{"formula": "Pb4C3Ge", "sg": "P-4m2", "xc": "r2SCAN", "min. optical phonon freq. at Γ (imag. as negative) [1/cm]": 32.95}
{"formula": "Mn2Au", "sg": "I4/mmm", "xc": "LDA", "remark": "not the ground state", "DOS near E_F (about ±0.2 eV) [states/eV per atom]": 0.755, "Fermi-surface average of v_F [10⁵ m/s]": 3.646, "spin polarization near the Fermi level [%]": 4.24, "maximum local spin moment [μ_B]": 3.382, "experiment": "ordered moment = 4.56 μB (single crystal, for Mn, 295 K, single-crystal neutron diffraction)"}